First-principles data

Calculations on MgLa2BiO6 (R-3) (at 12 GPa) with PW91 yield a density of electronic states g(E) within roughly 0.2 eV on either side of the Fermi level of 0.436 states/eV per atom.
With PBEsol, we obtain for RuAl$_{2}$ (P4/mmm) a ρ$_{calc}$ of 5.185 g/cc, a ⟨d$_{NN}$⟩ of 2.527 Å, a unit cell dimension a of 4.181 Å, a cell parameter along the c axis of 2.840 Å and an average Ru-site bond length (10 nearest neighbors) of 2.590 Å. When RuAl2 (Fddd) is measured, the density is 6.206 g/cm³ (X-ray).
Calculations on Ge3Si3N8 (C2) with MACE-MPA-0 (machine-learned potential) yield a Voigt–Reuss–Hill shear modulus of 116.8 GPa and a polycrystalline Young's modulus (Hill) of 295.6 GPa.
With PBE+D3, we obtain for wurtzite InP (P63mc) (-3% biaxial strain in the (11-20) plane, other dimensions held) a CBM effective mass of 0.08 m_e. In experiments on InP (P63mc), the electron mass is 0.078 m_e (nanostructure, along c, magneto-photoluminescence up to 29 T).
With LDA, we obtain for In$_{6}$P$_{5}$As (C222) a direction-averaged hole mass m$_{h}$ (harmonic mean) of 0.073 m_e.
Calculations on a 2D sheet of SnMgO$_{2}$ (-3% uniaxial strain along a shortest lattice vector) with r2SCAN yield a theoretical minimum vertical band gap of 3.232 eV.
Calculations on Ge$_{3}$HfF$_{10}$ (Pmmm) with AM05 yield an E$_{f}$ of -2.62 eV per atom.
With LDA, we obtain for Pd (Fm-3m) an elastic modulus C$_{44}$ of 79.15 GPa, a Poisson's ratio from the Hill-averaged bulk and shear moduli of 0.388, a longitudinal acoustic velocity (polycrystalline average) of 4.916 km s⁻¹, a transverse wave speed c$_{T}$ in a polycrystalline solid of 2.102 km s⁻¹ and an elastic Debye temperature θ$_{D}$ of 292.2 K. In the lab, it shows a C44 of 71.6 GPa (single crystal, 298 K), a Poisson's ratio of 0.393 (polycrystal, 291 K, cast), a longitudinal speed of sound of 4.599 km/s (298 K, quasi-isotropic), a transverse speed of sound of 1900 m/s (fcc) and a Debye temperature of 274 K (bulk value).